Simulation summary

According to HISS+SOC, the (10-11) facet of SrCu2Se2 (No. 164) (thickness t = 9.5 Å) has a valence band maximum below the vacuum level of 4.53 eV. According to r2SCAN+D3(BJ), a nanosheet of ZrSe2 (No. 186) (layer count 4) (remark: doubtful) has a valence band maximum below the vacuum level of 5.98 eV. Measurements on ZrSe2 (P-3m1) find an ionisation energy of 6.12 eV (single crystal, (001) face, photoemission). At the GGA-PBEsol level, the (11-20) facet of BaMnWO6 (No. 149) (thickness t = 5.1 Å) shows a valence band maximum below the vacuum level of 5.94 eV. According to r2SCAN+D3(BJ), the (010) facet of ordered In0.2Al0.8P0.4As0.6 (No. 8) (thickness t = 8.0 Å) has a valence band maximum below the vacuum level of 5.73 eV. At the AM05 level, the (010) facet of BaCuBiSe3 (No. 11) (thickness t = 10.4 Å) shows a valence band maximum below the vacuum level of 3.87 eV. According to MS-B86bl, the (010) surface of Na4TlI5 (Immm) (13.2 Å film) has a valence band maximum below the vacuum level of 5.59 eV. At the GGA-PBEsol level, the (100) surface of Pb2SeTe (Pmmn) (13.3 Å film) shows a valence band maximum below the vacuum level of 4.61 eV. According to rMS-RPBEl, a nanosheet of Mg2SeI2 (No. 166) (layer count 3) has a valence band maximum below the vacuum level of 6.15 eV. At the PBEsol+D3(BJ) level, the (110) facet of La2OSe2 (No. 36) (thickness t = 12.0 Å) shows a valence band maximum below the vacuum level of 4.68 eV. At the GGA-PBEsol level, the (110) facet of GaAsO4 (No. 20) (thickness t = 10.0 Å) shows a valence band maximum below the vacuum level of 8.09 eV. According to HSE, the (110) facet of ordered InP0.5Sb0.5 (No. 122) (thickness t = 4.4 Å) has a valence band maximum below the vacuum level of 5.47 eV. At the r2SCAN+D3(BJ) level, the (100) facet of MgSO4 (No. 82) (thickness t = 13.1 Å) shows a valence band maximum below the vacuum level of 8.53 eV. According to BEEF-vdW, the (100) surface of Rb2PdH4 (P42/mnm) (8.7 Å film) has a valence band maximum below the vacuum level of 4.56 eV. At the r²SCAN level, the (001) facet of tolovkite (IrSbS) (No. 198) (thickness t = 9.0 Å) shows a valence band maximum below the vacuum level of 5.05 eV. At the HSE level, the (100) facet of K2SnBr4 (No. 12) (thickness t = 18.6 Å) shows a valence band maximum below the vacuum level of 5.56 eV. According to r2SCAN+D3(BJ), the (001) surface of RhNbO4 (P2/c) (10.2 Å film) has a valence band maximum below the vacuum level of 6.14 eV.